Calculated properties

In4NPSbAs [I-4] / LDA / volume 24 Å³/atom
BaMgAs2 [P-6m2] / PET-OMAD-S (machine-learned potential) / volume 27 Å³/atom
Ga1 Sn1 Sr1 Zn2 [Imm2, orthorhombic] / optB88-vdW / density of states within about 0.2 eV of the Fermi level 0.278 states/eV per atom
MgPd3Ni2 [P-3m1] / PBEsol+SOC / density of states within about 0.2 eV of the Fermi level 1.300 states/eV per atom / largest spin moment on one atom 0.572 μB / largest orbital moment on one atom, in size 0.076 μB
Bi3 In1 Se3 Te3 [R3m, rhombohedral] / rVV10 / formation energy -0.3 eV/atom
rutile tin(IV) oxide [P42/mnm, tetragonal], -0.75% biaxial strain in the (100) plane / PET-OMat-S+D3(BJ) (machine-learned potential) / energy relative to the unstrained cell 0.891 meV/atom / mean in-plane stress, positive in tension -1.806 GPa
ordered Mg0.75Zn0.25O [Pm-3m, cubic], +2% biaxial strain in the (001) plane / N12-SX / calculated smallest direct gap 5.262 eV
Al3 As5 Ga1 Sc1 [Imm2, orthorhombic] / LDA / hole mass (harmonic mean over directions) 0.452 m_e
Cu1 Gd3 O6 [P-1, triclinic] / HSE06 / largest spin moment on one atom 6.927 μB
Ba3 Mo1 O6 [C2/m, monoclinic] / PET-OMAD-S (machine-learned potential) / volume 17 Å³/atom
Au1 Cu1 In2 S4 [I-4, tetragonal] / GGA-PBEsol / volume 22 Å³/atom
zirconium monoarsenide [P63/mmc, hexagonal], started as NiAs type / HSE06 / density of states within about 0.2 eV of the Fermi level 0.470 states/eV per atom / mean Fermi velocity 4.812 10⁵ m/s
As1 Na1 Sn1 [P63mc, hexagonal] / r2SCAN+D3(BJ) / mean electron effective mass 0.26 m_e
Co3 Ni2 [C2/m, monoclinic] / GGA-PBEsol / formation energy 0.0 eV/atom
ordered Ga0.75Al0.25N [I-42m, tetragonal], +2.4% biaxial strain in the (001) plane / HSE06 / calculated band gap 3.4 eV; vs experiment: Ga0.75Al0.25N (alloy, P63mc): band gap = 3.95 eV (film, 106 nm, 300 K, spectroscopic ellipsometry)
Be1 Cd1 Hg1 Se3 [P3m1, trigonal] / r²SCAN / hole mass (harmonic mean over directions) 0.222 m_e
In1 O2 V1 [R-3m, rhombohedral], +1.5% shear strain between [0001] and [1-100] / GGA-PBEsol / net magnetic moment 0.4 μB/atom
calcium pyroantimonate [C2/m, monoclinic] / GGA-PBEsol / transverse speed of sound in a polycrystal 2.658 km/s / elastic Debye temperature 352.3 K
C1 N1 P2 Ta4 [P-3m1, trigonal] / vdW-DF3-opt2 / formation energy -0.8 eV/atom
magnesium germanium nitride [R3m, rhombohedral] / GGA-PBEsol / elastic constant C33 299.5 GPa / elastic constant C44 51.77 GPa / Poisson's ratio (Hill average) 0.284 / longitudinal speed of sound in a polycrystal 7.303 km/s / transverse speed of sound in a polycrystal 4.011 km/s / elastic Debye temperature 581.7 K
ordered Mg0.8Zn0.2S [R-3m, rhombohedral] / AM05 / hole mass (harmonic mean over directions) 0.865 m_e
Ga2AsN [Pmc21] / HSE06 / calculated band gap 0.0 eV
ζ′-Au5Sn, +1.5% uniaxial strain along [0001] / WC / calculated band gap 0.0 eV; vs experiment: unstrained Au5Sn (R32): band gap = 0 eV (a metal, no gap)
Sr2NiCuSb2 [P-6m2], +2.4% biaxial strain in the (0001) plane / TASK / density of states within about 0.2 eV of the Fermi level 0.627 states/eV per atom